Compound; Symmetry; Method; Computed energy band gap [eV]; expt.
Hf3GeO8; No. 215; DD-r2SCANH with spin-orbit coupling; 6.92; -
Ba4Zr3TiO12; No. 123; G0W0 with spin-orbit coupling; 3.56; -
AgCd2BS4; No. 31; r²SCAN; 2.00; -
CuSiON; Cmce; HSE06; 2.52; -
BaZr(BO3)2 (barium zirconium borate); No. 167; HSE06; 6.15; -
chalcopyrite copper aluminum sulfide; -; HSE06; 3.15; band gap 3.46 eV (chalcopyrite)
delafossite silver aluminum oxide; No. 166; HSE06; 2.80; optical gap 3.6 eV (powder, diffuse reflectance)
Hf3SnO8; No. 3; HSE06; 5.58; -
CoInF6; No. 148; HSE06; 4.00; -
Ag2GeS3; No. 9; HSE06; 2.04; Ag2GeS3 (Cmc21): optical gap 2.04 eV (extrapolated as for an indirect gap, at an unstated temperature, by diffuse reflectance, on a polycrystalline sample)
Ba(BrO3)2; Fdd2; HSE06 with spin-orbit coupling; 6.08; -
Ba3MgNb2O9; P-3m1; DD-r2SCANH with spin-orbit coupling; 5.10; -